Simulation summary

[PBEsol] ordered MgAuAl0.25Ga0.75 (P-43m): electronic DOS in a window of about ±0.4 eV centered on the Fermi energy = 0.376 states/eV per atom, maximum phonon frequency at Γ (simulation cell) = 281.9 cm⁻¹, mixing energy relative to MgAuGa and MgAuAl in the F-43m structure = -1.346 meV per atom
[PBEsol] TiMo2Ir (F-43m): θD^el = 402.6 K
[LDA] Ga2B4As3Bi3 (P3m1) (remark: doubtful: it includes the strain energy of another functional's geometry): formation energy = 0.4 eV per atom
[BLYP] InAsO4 (Cmmm) (remark: doubtful: the gap is so narrow that the bands may be inverted): electron effective mass = 0.18 m₀
[HSE06] Mo5RuRhAl (Pmm2) (remark: doubtful): electronic DOS in a window of about ±0.2 eV centered on the Fermi energy = 0.345 states/eV per atom
[sX-LDA] Ba2Zn2OSe2F2 (I4/mmm): calculated minimum direct energy gap = 2.804 eV
[PET-OMAD-S (machine-learned potential)] hcp elemental magnesium: G_VRH = 19.65 GPa, Young's modulus (Voigt–Reuss–Hill average) = 49.76 GPa, c11 = 62.88 GPa, c12 = 25.17 GPa, c13 = 18.91 GPa, c33 = 67.65 GPa [measured: shear modulus = 17.7 GPa (hexagonal), Young's modulus = 45 GPa (hexagonal), C11 = 58.5 GPa (single crystal, 298 K, adiabatic), C12 = 26.2 GPa (experimental value quoted from the AIP Handbook), C13 = 21.4 GPa (hexagonal, single crystal, 298 K), C33 = 59.4 GPa (hexagonal, single crystal)]
[PBEsol] Hf2PdCu (P4/mmm) (remark: without LO-TO splitting): highest-frequency Γ mode without LO–TO splitting = 159 cm⁻¹
[LDA] ordered Sn0.5Ge2.5Pb (Cmm2): wavenumber of the lowest-lying optical phonon at the Brillouin zone centre (negative if imaginary) = 35.33 cm⁻¹
[PBEsol] LiNa2CuO2 (I4/mmm) (remark: without LO-TO splitting): highest-frequency Γ mode without LO–TO splitting = 777 cm⁻¹
[MS2] Ba2CuAgGe6 (Amm2) (remark: doubtful: it includes the strain energy of another functional's geometry): formation energy = -0.4 eV per atom
[HISS] CsErTe2 (R-3m) (remark: not the ground state): maximum local spin moment = 3.016 μ_B
[r2SCAN] Ni4Mg3In5 (P-43m), in the unit cell of Pt4Mg3In5: electronic DOS in a window of about ±0.4 eV centered on the Fermi energy = 0.563 states/eV per atom
[DSH] GeSe2O6 (P21/c): calculated energy band gap = 7.6 eV [measured: band gap = 5.27 eV (powder, optical diffuse reflectance)]
[r2SCAN] Ge3Se4O2 (P1): electron effective mass = 0.39 m₀
[HSE06] Zr3SiSe (Cmcm): wavenumber of the lowest-lying optical phonon at the Brillouin zone centre (negative if imaginary) = 81.44 cm⁻¹
[BLYP] Na2CdTe2 (P3m1) (remark: doubtful: it includes the strain energy of another functional's geometry): formation energy = -0.8 eV per atom
[PET-OMat-S (machine-learned potential)] Cu5In (C2/m), (001) in-plane biaxial strain of -3%: V/N = 13 Å^3/atom
[HSE12s+SOC] Lu4NO3 (Pm-3m): electronic DOS in a window of about ±0.2 eV centered on the Fermi energy = 0.234 states/eV per atom
[PET-OMat-S (machine-learned potential)] MgSiO3 (R3c): V/N = 9 Å^3/atom [measured: MgSiO3 (Pbca): volume = 10.41 Å³/atom (diffraction)]
[r²SCAN+rVV10] MgCd5Te6 (Pm) (remark: doubtful: it includes the strain energy of another functional's geometry): formation energy = -0.6 eV per atom
[RS-DDH] KCuH2 (C2/m), ε_[001] = +2%, uniaxial: calculated minimum direct energy gap = 3.252 eV
[r2SCAN] Cu2HgSnSe2Te2 (Fmm2), -1% uniaxial strain along [010] (remark: without LO-TO splitting): highest-frequency Γ mode without LO–TO splitting = 210 cm⁻¹
[r²SCAN+D3(BJ)] HfSnS2Se2 (P-3m1), (0001) in-plane biaxial strain of -0.5%: out-of-plane strain normal to (0001) = 0.298 %